Simulation summary

Formula & Symmetry & Case & Functional & Remark & Result & observed \\
\hline
CdAg2Sn & Fm-3m & P = 12 GPa & r²SCAN & doubtful & average Fermi velocity 10.45 10⁵ m/s & - \\
FeCoNi & Imm2 & - & EAM (force field) & - & atomic volume 11.2 Å³/atom & - \\
ordered GaP0.5As0.5 & Pm & (010) in-plane biaxial strain of +1.2% & GGA-PBE & - & atomic volume 23.0 Å³/atom & - \\
ordered Sc0.5In0.5N & R-3m & - & PET-OMat-S (machine-learned potential) & without LO-TO splitting & ω_max(Γ) 545 1/cm & - \\
ordered Mo0.5W0.5Te2 & P-3m1 & - & HSE06@PBE & - & theoretical band gap 1.13 eV & - \\
PdCo4Mn5 & P4/m & - & MACE-MPA-0 (machine-learned potential) & - & atomic volume 12.6 Å³/atom & - \\
NbP (niobium monophosphide) & P-6m2 & - & r²SCAN & - & longitudinal wave velocity of the polycrystalline aggregate 7.393 km/s; vt (polycrystal) 4.308 km/s; Debye temperature derived from elastic moduli 564.9 K & - \\
Sn2PbBaO6 & P4/mmm & (001) in-plane biaxial strain of +1.6% & GGA-PBE & - & perpendicular strain ε⊥ along the (001) normal -0.971 % & - \\
Sb2SeTe2 & - & isolated sheet, uniaxial Δa/a0 = +1% at fixed transverse dimensions, with a the shortest lattice vector & MACE-MPA-0 (machine-learned potential) & - & strain-induced change in total energy 0.465 meV per atom; σ2D (uniaxial, tensile positive) 0.469 N/m & - \\
α-cobalt metal & P6_3/mmc & - & DFT-LDA & - & average DOS within approximately ±0.2 eV of the Fermi level 0.929 states/eV per atom; spin polarization P close to the Fermi level -48.31 %; largest atomic spin magnetic moment 1.563 μB & ordered moment 1.71 μB (powder, for Co) \\
D03 SnCu3 & - & - & PET-OMat-S (machine-learned potential) & - & atomic volume 14.5 Å³/atom & SnCu3 (Cmcm): volume 14.29 Å³/atom (293 K, diffraction) \\
α-gallium sesquioxide & R-3c & -2% uniaxial strain parallel to [0001] & AM05 & - & conduction-band effective mass 0.23 m_e & Ga2O3 (alpha (corundum, rhombohedral), R-3c): electron mass 0.297 m_e (film, in the basal plane, infrared ellipsometry) \\
LuHgSn & F-43m & on the lattice of LuAuSn & optB88-vdW & - & average DOS within approximately ±0.2 eV of the Fermi level 0.584 states/eV per atom; average Fermi velocity 5.979 10⁵ m/s & - \\
Ga3AsP2O12 & C2 & under biaxial strain of +1.6% in the (100) plane, other dimensions fixed & r²SCAN & - & mean NN distance 1.625 Å; shortest O–neighbor distance in the first coordination shell 1.534 Å; longest O–neighbour distance in the first coordination sphere 1.836 Å & - \\
epsilon-titanium(II) hydride & I4/mmm & (001) in-plane biaxial strain of -0.8% & rSCAN & - & theoretical band gap 0.00 eV & unstrained TiH2 (Fm-3m): band gap 0 eV (metallic, no gap) \\
Ti5Ge3 & P63/mcm & -1% biaxial strain in the (11-20) plane & MACE-MPA-0 (machine-learned potential) & - & strain-induced change in total energy 2.283 meV per atom; average in-plane normal stress (+ tensile, − compressive) -2.283 GPa & - \\
Zn3Fe14Gd2C2 & C2/m & - & PBE+U & - & magnetic moment 0.61 μB/atom & - \\
MoLi5NAs2 & P4/mmm & - & MACE-MPA-0 (machine-learned potential) & - & arithmetic mean of the Voigt and Reuss shear moduli 36.22 GPa; Young's modulus E in the Hill approximation 90.80 GPa; elastic stiffness constant C11 85.73 GPa; elastic stiffness constant C12 34.81 GPa; elastic stiffness constant C13 34.53 GPa; elastic stiffness constant C33 212.9 GPa & - \\
Sn2CSi5 & Cmm2 & - & GGA-PBEsol & - & atomic volume 20.2 Å³/atom & - \\
ordered Ga0.25Al0.75N & P3m1 & -0.8% uniaxial strain parallel to [0001] & HSE06@PBE & - & theoretical band gap 4.79 eV & Ga0.25Al0.75N (alloy, wurtzite, P63mc): band gap 5.25 eV (film, 300 K, deep-UV photoluminescence) \\
GaSc5N6 & P2/m & - & GGA-PBEsol & doubtful: the gap is so narrow that the bands may be inverted & conduction-band effective mass 0.20 m_e & - \\
CaSnO3 (calcium metastannate) & Pm-3m & lattice parameters set to SrSnO3 values & r²SCAN & doubtful & direction-averaged hole mass mh (harmonic mean) 1.066 m_e & - \\
RePC & Pmm2 & - & GGA-PBE & - & atomic volume 12.8 Å³/atom & - \\
In3GaNSb3 & Pmm2 & - & DFT-LDA & - & average DOS within approximately ±0.2 eV of the Fermi level 0.237 states/eV per atom & - \\